DFT results

crystal & symmetry & case & theory & remark & result & expt. \\
\hline
tetragonal perovskite SRO & I4/mcm & - & GGA-PBE & - & volume 12.4 Å³ per atom & SrRuO3 (Pnma): volume 12.08 Å³/atom (diffraction) \\
titanium ditelluride & - & two-dimensional structure & MS2 & - & electron affinity 5.18 eV & - \\
AlWCo$_{6}$ & P4/mmm & - & PET-OMat-S (machine-learned potential) & without LO-TO splitting & highest zone-center phonon frequency 335 cm⁻¹ & - \\
Ir$_{3}$CdN & Pm$\bar{3}$m & - & PET-OMat-S (machine-learned potential) & - & lowest optical phonon at the zone centre (negative if imaginary) -126.0 cm⁻¹ & - \\
zinc metastannate & C2/m & - & SevenNet-0 (machine-learned potential) & - & volume 12.7 Å³ per atom & - \\
HfNbIr2O8 & C2/m & - & MACE-MPA-0 (machine-learned potential) & - & volume 11.9 Å³ per atom & - \\
Pd & Fm-3m & +0.5% uniaxial strain along [111] & GGA-PBE & - & density of states within about 0.2 eV of the Fermi level 2.251 states/eV per atom; mean Fermi velocity 2.739 10⁵ m/s; energy relative to the unstrained cell 0.193 meV/atom; uniaxial stress, positive in tension 0.811 GPa & - \\
CsKO & F-43m & - & PBE+D3(BJ) & without LO-TO splitting & highest zone-center phonon frequency 184 cm⁻¹ & - \\
tungsten dioxide & - & two-dimensional structure & HSE06 & - & ionization potential 7.03 eV & - \\
MgNiO$_{2}$ & R$\bar{3}$m & - & LDA & - & net magnetic moment 0.50 μB per atom & - \\
SnGeSi$_{2}$O$_{8}$ & P1 & - & GGA-PBE & - & lattice constant a 5.353 Å; lattice constant b 5.576 Å; lattice constant c 7.326 Å; density 2.943 g/cm³; mean distance to the nearest neighbour 1.679 Å; shortest distance from Sn to its first shell of neighbours 1.933 Å & - \\
Ga4TeSe2S & P3m1 & - & LDA & - & bulk modulus 32 GPa & - \\